| compound | symmetry | system | method | remark | maximum zone-center phonon frequency (no LO-TO splitting) [cm-1] | experimental value |
|---|---|---|---|---|---|---|
| Hf2Zr2N3 | I4/mmm | - | GGA-PBEsol | without LO-TO splitting | 570 | - |
| In4N3As | Pmm2 | - | GGA-PBEsol | without LO-TO splitting | 522 | - |
| LaNbO4 | I41/a | +3% uniaxial strain along [001], other dimensions held | GGA-PBEsol | without LO-TO splitting | 789 | unstrained LaNbO4 (monoclinic fergusonite, C2/c): highest zone-centre phonon 803.4 cm⁻¹ (powder, 300 K, Raman spectroscopy) |
| Zn2Mg2SeTe3 | R3m | +2% uniaxial strain along [11-20], other dimensions held | r²SCAN | without LO-TO splitting | 285 | - |
| IrPdO4 | Cmmm | +1.5% biaxial strain in the (001) plane | GGA-PBEsol | doubtful; without LO-TO splitting | 695 | - |
| Na2BaO2 | P-3m1 | - | MACE-MPA-0 (machine-learned potential) | without LO-TO splitting | 353 | - |
| CuSnBi | F-43m | - | GGA-PBEsol | without LO-TO splitting | 113 | - |
| Ir6Zn3ZrAl2 | Immm | +0.75% biaxial strain in the (100) plane | GGA-PBEsol | without LO-TO splitting | 320 | - |